ε-TiH₂, compare: elements
functional: DFT-PBE
volume in PBE: 7.18 Å³ per atom
formation energy in PBE: -0.494 eV per atom
experimental value: volume = 7.25 Å³/atom (diffraction), formation enthalpy = -144 kJ/mol (the most negative of five values that differ by 15%)